Calculations on cadmium silicon phosphide [I-42d, tetragonal] with r²SCAN yield a lowest optical phonon at the zone centre (negative if imaginary) of 69.37 cm⁻¹, a mean electronic relative permittivity of 9.607 and a long-wavelength refractive index (mean over directions) of 3.099. In the lab, CdSiP2 (I-42d) shows a refractive index of 3.11 (at 1064 nm, along c, quoted index for the pump beam). Calculations on YZr2Rh3 [P4/mmm, tetragonal] with MS-B86bl yield an energy of formation of -0.8 eV/atom.